At the G0W0 from HSE06 level, CsRb$_2$KS$_4$ in P3m1 shows a least direct gap by G0W0 from HSE06 of 4.18 eV and an excess of the least direct gap over the band gap by G0W0 from HSE06 of 0.00 eV.
At the G0W0 from HSE06 level, KTlH$_4$ in I4$_1$/a (start: HSE06) shows a least direct gap by G0W0 from HSE06 of 5.95 eV and an excess of the least direct gap over the band gap by G0W0 from HSE06 of 0.44 eV.
According to G0W0 from HSE06, CsKH2 in P63/mmc (start: HSE06) has a least direct gap by G0W0 from HSE06 of 5.29 eV and an excess of the least direct gap over the band gap by G0W0 from HSE06 of 0.00 eV.
According to G0W0 from HSE06, NH$_4$SnN$_2$I$_3$ in R3m (start: HSE06) has a least direct gap by G0W0 from HSE06 of 3.62 eV and an excess of the least direct gap over the band gap by G0W0 from HSE06 of 0.00 eV.
According to G0W0 from HSE06, Cs3Au3As2 in R-3m (start: HSE06) has a least direct gap by G0W0 from HSE06 of 2.37 eV and an excess of the least direct gap over the band gap by G0W0 from HSE06 of 0.00 eV.
At the G0W0 from HSE06 level, BaPtF$_6$ in R$\bar{3}$ shows a least direct gap by G0W0 from HSE06 of 7.45 eV and an excess of the least direct gap over the band gap by G0W0 from HSE06 of 0.03 eV.
At the G0W0 from HSE06 level, Ba$_2$MgH$_6$ in P$\bar{3}$m1 shows a least direct gap by G0W0 from HSE06 of 5.20 eV and an excess of the least direct gap over the band gap by G0W0 from HSE06 of 0.09 eV.
According to G0W0 from HSE06, Li$_3$LaP$_2$ in P$\bar{3}$m1 (start: HSE06) has a least direct gap by G0W0 from HSE06 of 1.62 eV and an excess of the least direct gap over the band gap by G0W0 from HSE06 of 0.47 eV.
According to G0W0 from HSE06, Ba$_4$(Se$_2$)(HF$_2$)$_2$F$_4$ in P$\bar{1}$ has a least direct gap by G0W0 from HSE06 of 4.53 eV and an excess of the least direct gap over the band gap by G0W0 from HSE06 of 0.00 eV.
According to G0W0 from HSE06, Cs$_2$PbO$_2$ in P$\bar{1}$ has a least direct gap by G0W0 from HSE06 of 3.68 eV and an excess of the least direct gap over the band gap by G0W0 from HSE06 of 0.00 eV.
At the G0W0 from HSE06 level, K2VAsO5 in Pma2 shows a least direct gap by G0W0 from HSE06 of 3.49 eV and an excess of the least direct gap over the band gap by G0W0 from HSE06 of 0.00 eV.
At the G0W0 from HSE06 level, MgO2 in Pa-3 shows a least direct gap by G0W0 from HSE06 of 8.81 eV and an excess of the least direct gap over the band gap by G0W0 from HSE06 of 0.14 eV. Experimentally, MgO2 (Pa-3) has an optical gap of 4.41 eV (nanostructure, UV-Vis absorption).
At the G0W0 from HSE06 level, ThCl4 in I41/amd (start: HSE06) shows a least direct gap by G0W0 from HSE06 of 7.07 eV and an excess of the least direct gap over the band gap by G0W0 from HSE06 of 0.04 eV.
At the G0W0 from HSE06 level, BiF$_3$ in Pnma shows a least direct gap by G0W0 from HSE06 of 8.31 eV and an excess of the least direct gap over the band gap by G0W0 from HSE06 of 0.10 eV.
At the G0W0 from HSE06 level, Rb$_2$Ge$_2$O$_3$ in I2$_1$3 shows a least direct gap by G0W0 from HSE06 of 3.79 eV and an excess of the least direct gap over the band gap by G0W0 from HSE06 of 0.04 eV.
At the G0W0 from HSE06 level, half-Heusler YPtSb (start: HSE06) shows a least direct gap by G0W0 from HSE06 of 0.71 eV and an excess of the least direct gap over the band gap by G0W0 from HSE06 of 0.00 eV. Experiment gives YPtSb (F-43m) a band gap of 0.16 eV (high-temperature resistivity).
At the G0W0 from HSE06 level, SrCaPb in Pnma (start: HSE06) shows a least direct gap by G0W0 from HSE06 of 0.80 eV and an excess of the least direct gap over the band gap by G0W0 from HSE06 of 0.00 eV.
According to G0W0 from HSE06, KBa$_2$LaS$_4$ in Cmmm (start: HSE06) has a least direct gap by G0W0 from HSE06 of 4.14 eV and an excess of the least direct gap over the band gap by G0W0 from HSE06 of 0.00 eV.
At the G0W0 from HSE06 level, CsPdThCl$_7$ in Pm (start: HSE06) shows a least direct gap by G0W0 from HSE06 of 4.38 eV and an excess of the least direct gap over the band gap by G0W0 from HSE06 of 0.07 eV.
According to G0W0 from HSE06, KNaO in Cmcm has a least direct gap by G0W0 from HSE06 of 4.13 eV and an excess of the least direct gap over the band gap by G0W0 from HSE06 of 0.00 eV.
According to G0W0 from HSE06, CsPbF$_3$ in R3c has a least direct gap by G0W0 from HSE06 of 6.71 eV and an excess of the least direct gap over the band gap by G0W0 from HSE06 of 0.03 eV.
According to G0W0 from HSE06, Ba$_4$SbCl$_5$ in Immm has a least direct gap by G0W0 from HSE06 of 2.84 eV and an excess of the least direct gap over the band gap by G0W0 from HSE06 of 0.02 eV.
According to G0W0 from HSE06, cubic CsSnCl$_3$ has a least direct gap by G0W0 from HSE06 of 2.04 eV and an excess of the least direct gap over the band gap by G0W0 from HSE06 of 0.00 eV. Measurements on CsSnCl3 (Pm-3m) find a band gap of 2.83 eV (cubic perovskite, powder, 300 K, UV-visible diffuse reflectance).
According to G0W0 from HSE06, CdAs$_2$ in I4$_1$22 (start: HSE06) has a least direct gap by G0W0 from HSE06 of 1.53 eV and an excess of the least direct gap over the band gap by G0W0 from HSE06 of 0.55 eV.
At the G0W0 from HSE06 level, SrHgO$_2$ in R$\bar{3}$m (start: HSE06) shows a least direct gap by G0W0 from HSE06 of 5.19 eV and an excess of the least direct gap over the band gap by G0W0 from HSE06 of 0.21 eV.
At the G0W0 from HSE06 level, Cs$_2$PbCl$_2$F$_4$ in I4/mmm shows a least direct gap by G0W0 from HSE06 of 5.99 eV and an excess of the least direct gap over the band gap by G0W0 from HSE06 of 0.13 eV.
At the G0W0 from HSE06 level, KN(NH$_2$) in C2/m (start: HSE06) shows a least direct gap by G0W0 from HSE06 of 6.27 eV and an excess of the least direct gap over the band gap by G0W0 from HSE06 of 0.26 eV.
According to G0W0 from HSE06, cubic Li$_3$Bi (start: HSE06) has a least direct gap by G0W0 from HSE06 of 2.01 eV and an excess of the least direct gap over the band gap by G0W0 from HSE06 of 0.79 eV.
According to G0W0 from HSE06, BaBiF$_6$ in C2 has a least direct gap by G0W0 from HSE06 of 4.14 eV and an excess of the least direct gap over the band gap by G0W0 from HSE06 of 0.00 eV.
According to G0W0 from HSE06, Ne2MoS2 in P3m1 (start: HSE06) has a least direct gap by G0W0 from HSE06 of 2.50 eV and an excess of the least direct gap over the band gap by G0W0 from HSE06 of 0.00 eV.
According to G0W0 from HSE06, Rb$_2$O$_2$ in Immm has a least direct gap by G0W0 from HSE06 of 5.19 eV and an excess of the least direct gap over the band gap by G0W0 from HSE06 of 0.09 eV.
According to G0W0 from HSE06, CsNaO in Cmcm (start: HSE06) has a least direct gap by G0W0 from HSE06 of 3.53 eV and an excess of the least direct gap over the band gap by G0W0 from HSE06 of 0.29 eV.